formula; symmetry; system; measured; theory; remark; result
MnF3; #149; element: Mn; -; PBEsol+U+V; -; "average U value from linear response theory 5.76 eV; average intersite interaction V with the ligands from linear-response theory 0.72 eV; d character of the VBM (PBEsol+U+V) 44 %"
Ta2HgAs; #129; -; -; r2SCAN+rVV10; -; formation energy from the elements -0.29 eV per atom
NiPd2Cu; #166; -; -; r2SCAN; -; net magnetic moment μ 0.33 μ_B/atom
BaPbHgF6; P-6; -; -; r2SCAN; -; net magnetic moment μ 0.00 μ_B/atom
HfNbNi4Si4; P4/mmm; -; -; r2SCAN; -; "theoretical density 7.87 g/cm³; energy relative to competing phases 33 meV per atom; cohesive energy of the solid 5.68 eV per atom; density of states at the Fermi level 0.60 per eV per atom"
GdYH3; #227; -; -; r2SCAN; -; "theoretical density 5.77 g/cm³; energy relative to competing phases 33 meV per atom; cohesive energy of the solid 3.70 eV per atom; density of states at the Fermi level 0.30 per eV per atom"
Sr2Zn2O(BO3)2; #147; -; -; r2SCAN+rVV10; -; mean atomic volume 13.2 Å^3/atom
La2Cu2In; #127; -; -; r2SCAN; -; formation energy from the elements -0.37 eV per atom
Ca2SbI; #166; -; -; r2SCAN+rVV10; -; formation energy from the elements -1.48 eV per atom
Na4TaO4Cl; C2/c; -; -; PBE; -; "theoretical density 3.96 g/cm³; energy relative to competing phases 7 meV per atom; cohesive energy of the solid 4.78 eV per atom"
LiAlO2; P63mc; -; -; r2SCAN; -; "Debye-averaged speed of sound 3.99 km s⁻¹; maximum speed of sound in any direction 11.07 km s⁻¹; minimum sound velocity over all directions 1.88 km s⁻¹; acoustic impedance Z (polycrystal) 28.2 MRayl; minimum lattice thermal conductivity at 300 K (Cahill model) 1.63 W/m·K"
SnS; #65; -; -; PBE; -; net magnetic moment μ 0.00 μ_B/atom
Cs2Li2HfTe4; #21; -; -; r2SCAN; -; high-frequency dielectric constant ε_∞ (r2SCAN) 4.43
KFeO2; #182; -; KFeO2 (Pbca): volume = 15.55 Å³/atom (diffraction); r2SCAN+U; -; mean atomic volume 16.2 Å^3/atom
ZrPtGe; Pnma; -; volume = 16.91 Å³/atom (295 K, diffraction); r2SCAN+rVV10; -; mean atomic volume 17.0 Å^3/atom
Rb2NiFeO4; I-4; -; -; r2SCAN+U; -; mean atomic volume 16.5 Å^3/atom
NdMnPt3B; #191; -; -; r2SCAN; 4f moments left out; "site magnetic moment (max.) 4.00 μB; saturation magnetisation μ_0M_s 0.51 T; modulus of the electron spin polarization P(E_F) 4 %; ferromagnetic stabilization energy relative to the lowest competing magnetic order 13 meV per magnetic atom"
KBaSb; #62; -; -; an optimally tuned hybrid (PBE-based); -; "tuned SR EXX fraction 29.9 %; spread of the Wannier function used for tuning 4.75 Å²"
Cd2Cr3RhTe8; #15; -; -; r2SCAN; -; formation energy from the elements -0.47 eV per atom
U2BeSi; #31; -; -; r2SCAN; -; net magnetic moment μ 0.00 μ_B/atom
NaPrTc2O6; #155; -; -; r2SCAN; 4f moments left out; "site magnetic moment (max.) 1.49 μB; saturation magnetisation μ_0M_s 0.00 T; ferromagnetic stabilization energy relative to the lowest competing magnetic order -307 meV per magnetic atom"
CaLaAlO4; #107; -; -; HSE06; -; net magnetic moment μ 0.00 μ_B/atom
EuZn2P2; #164; -; -; r2SCAN+rVV10; -; "theoretical density 5.91 g/cm³; energy relative to competing phases -91 meV per atom; cohesive energy of the solid 3.44 eV per atom; density of states at the Fermi level 0.15 per eV per atom"
Rb2CuSbSe4; #11; -; -; r2SCAN; -; calculated band gap 0.77 eV
LiInF4; #60; -; -; r2SCAN; -; net magnetic moment μ 0.00 μ_B/atom
CrVCl4; #15; -; -; r2SCAN+U; -; net magnetic moment μ 0.00 μ_B/atom
MnTaO3F; #7; -; -; r2SCAN+U; -; mean atomic volume 12.1 Å^3/atom
NiMn2Cl6; #2; transition: Curie; -; r2SCAN+U+rVV10 fit to orders, Monte Carlo; -; Curie temperature T_C by total-energy mapping 62 K
TaRe2B6; #63; -; -; r2SCAN; -; mean atomic volume 9.4 Å^3/atom
LaTl2; #65; -; -; the RPA on formation and cohesion (on PBEsol's orbitals); -; E_f (RPA) -0.41 eV per atom
YSb; #194; without spin polarization; "YSb (Fm-3m): cohesive energy = 911 kJ/mol, or 4.72 eV per atom (heats of formation); YSb (cubic, Fm-3m): density = 5.97 g/cm³"; PBE; -; "theoretical density 5.68 g/cm³; cohesive energy of the solid 4.55 eV per atom; density of states at the Fermi level 0.16 per eV per atom"
Rb2NaAsF6; #225; -; -; HSE06; -; calculated smallest direct gap 6.09 eV